YZnInS3 (yttrium zinc indium sulfide) [Cmcm]; DFT (r2SCAN); r2SCAN gap without the coupling 2.20 eV
Cs2H2P2O7 [C2/c]; DFT (r2SCAN); r2SCAN gap without the coupling 6.00 eV
ordered CuGaTe1.5S0.5 [C2]; DFT (r2SCAN); r2SCAN gap without the coupling 0.83 eV
Cs2PtCl4F2 [I4/mmm]; DFT (r2SCAN); r2SCAN gap without the coupling 2.09 eV
SrCu2SiS4 [I-42m]; DFT (r2SCAN); r2SCAN gap without the coupling 1.72 eV [experiment: SrCu2SiS4 (trigonal): band gap = 3.04 eV]
RbLa2NbO6 [C2/m]; DFT (r2SCAN); r2SCAN gap without the coupling 4.22 eV
InPO4 [C222_1]; DFT (r2SCAN); r2SCAN gap without the coupling 3.59 eV [experiment: InPO4 (Cmcm): band gap = 3.8 eV]
LaYO2Se [P2_1/m]; DFT (r2SCAN); r2SCAN gap without the coupling 2.88 eV
Sb3AsS6 [Cmc2_1]; DFT (r2SCAN); r2SCAN gap without the coupling 1.67 eV
Rb2Pd3Se4 (rubidium palladium selenide) [Fddd]; DFT (r2SCAN); r2SCAN gap without the coupling 1.06 eV
Li4PdGeO6 [C2]; DFT (r2SCAN); r2SCAN gap without the coupling 2.37 eV
CsLaPo2 [R-3m]; DFT (r2SCAN); r2SCAN gap without the coupling 1.72 eV
KNa2YSi6O15 [Imma]; DFT (r2SCAN); r2SCAN gap without the coupling 5.60 eV
BaSrAuP (barium strontium gold phosphide) [F-43m]; DFT (r2SCAN); r2SCAN gap without the coupling 0.86 eV
Pb2NbO2(SeO3)2Cl [P2_1]; DFT (r2SCAN); r2SCAN gap without the coupling 2.77 eV [experiment: Pb2NbO2(SeO3)2Cl (monoclinic): band gap = 3.67 eV]
CsNb4Br11 (cesium niobium bromide) [Pmma]; DFT (r2SCAN); r2SCAN gap without the coupling 0.48 eV
C24H22Na2O12P4 [P-1]; DFT (r2SCAN); r2SCAN gap without the coupling 3.13 eV
Pb2Bi2Se2S3 [P-3m1]; DFT (r2SCAN); r2SCAN gap without the coupling 0.71 eV
TlInF6 (thallium indium fluoride) [P-31c]; DFT (r2SCAN); r2SCAN gap without the coupling 3.44 eV
TlBiP2Se6 [P2_1/c]; DFT (r2SCAN); r2SCAN gap without the coupling 1.51 eV [experiment: band gap = 1.27 eV (powder, 295 K, diffuse reflectance)]
Ba3Sb2 (barium antimonide) [I-42d]; DFT (r2SCAN); r2SCAN gap without the coupling 0.37 eV
YAsS3 [Ama2]; DFT (r2SCAN); r2SCAN gap without the coupling 1.85 eV
NaTl2GaI4 (sodium thallium gallium iodide) [P2/m]; DFT (r2SCAN); r2SCAN gap without the coupling 1.93 eV
RbGeBr2F [P2_1/m]; DFT (r2SCAN); r2SCAN gap without the coupling 3.90 eV